Calculated properties

| compound | symmetry | system | functional | remark | calculated band gap [eV] | measured |
|---|---|---|---|---|---|---|
| Sb₂O₃ | Fd-3m | +1% (001) biaxial strain, out-of-plane dimension fixed | rev-vdW-DF2 | - | 2.98 | unstrained Sb2O3 (senarmontite, Fd-3m): band gap = 4.2 eV |
| Rb₆O₂ClI | P4/mmm | - | DFT (r2SCAN) | - | 0.86 | - |
| ZrTiSe₄ | I-4m2 | under biaxial strain of +1.5% in the (001) plane | DFT (LDA) | - | 0.00 | - |
| NiCuAl | I4mm | +2% biaxial strain in the (100) plane | DFT (PBE) | - | 0.00 | - |
| Ga₂PAs | R3m | - | GW (G0W0@PBE) | - | 1.60 | Ga2PAs (alloy, F-43m): band gap = 2.0 eV (300 K) |
| Ba₂HfPbO₆ | P4/mmm | - | HSE06@PBE | - | 1.52 | - |
| 3R-LiTiS2 | R-3m | - | WC | - | 0.00 | - |
| NbWGe₂Si₂ | Cm | under biaxial strain of -2% in the (001) plane | DFT (r2SCAN) | - | 0.00 | - |
| cubic WO₃ | - | under biaxial strain of -0.5% in the (001) plane | DFT (PBEsol) | - | 0.54 | unstrained WO3 (P21/c): band gap = 2.7 eV |
| HgSiBi₂ | P3m1 | external pressure of 4.5 GPa | DFT (PBE) | - | 0.00 | - |
| Ca₂SeSO₆ | Pmn2₁ | under biaxial strain of +2.4% in the (001) plane | DFT (PBE) | - | 4.24 | - |
| NaCuSe | P4/nmm | - | hybrid DFT (HSE06) | - | 1.26 | - |
| CdGeSb2Te5 | P3m1 | - | hybrid DFT (HSE06) | doubtful: the step to a band edge, which was taken from another method's bands, may not hold here | 0.42 | - |
| Ba₂HfZrO₆ | P4/mmm | at the lattice parameters of Pb₂HfZrO₆ | HSE06@PBE | - | 5.15 | - |
| NiAu | R-3m | under biaxial strain of -2% in the (0001) plane | DFT (PBE) | - | 0.00 | - |
| Y₂STe₂ | P-6m2 | - | HSEsol | - | 1.47 | - |
| Sr₂N | R-3m | at the lattice parameters of Ba₂N | r2SCAN+D3(BJ) | - | 0.00 | - |
| ScInBN₃ | P-3m1 | - | DFT (r2SCAN) | - | 1.07 | - |
| cristobalite-type BPO₄ | - | under biaxial strain of +1.5% in the (001) plane | HSE06@PBE | - | 9.50 | - |
| Ga5BAs6 | Cm | - | HSE03 | - | 0.94 | - |
| BaPbTi2O6 | P4/mmm | - | GLLB-SC | - | 3.53 | - |
| CoPd | P-6m2 | +0.75% uniaxial strain along [0001] | DFT (PBEsol) | - | 0.00 | unstrained Pd0.5Co0.5 (alloy): band gap = 0 eV (metallic, no gap) |
| CoAgAl₂ | P4/mmm | under biaxial strain of -2% in the (001) plane | DFT (r2SCAN) | - | 0.00 | - |
| WTa₅Cr₂N₈ | C2/m | - | hybrid DFT (HSE06) | - | 0.00 | - |
| Ta4S3Se5 | Pm | -0.5% biaxial strain in the (001) plane | PBE+D3(BJ) | - | 0.00 | - |
| rutile HfO2 | P42/mnm | +3.6% uniaxial strain along [100], other dimensions held | HSEsol | - | 5.38 | unstrained HfO2 (phase not stated): band gap = 5.9 eV |
| CoAuCu | P3m1 | external pressure of 5 GPa | PW91 | - | 0.00 | - |
| Zn3S2Se | Cc | -2.4% uniaxial strain along [100], other dimensions held | DFT (LDA) | - | 1.86 | - |
| InAl3P2As2 | Pm | +2.4% biaxial strain in the (001) plane | GW (G0W0@PBE) | - | 1.79 | - |
| TiSTe | - | atomically thin sheet, -1.5% in-plane uniaxial strain perpendicular to the shortest lattice vector | DFT (PBEsol) | - | 0.00 | - |
| SnSi5C4Ge2 | P3m1 | +3% biaxial strain in the (10-10) plane | TPSS | - | 0.00 | - |
| InGaAl₂Sb₄ | P-42m | - | HSE06@PBE | - | 0.75 | - |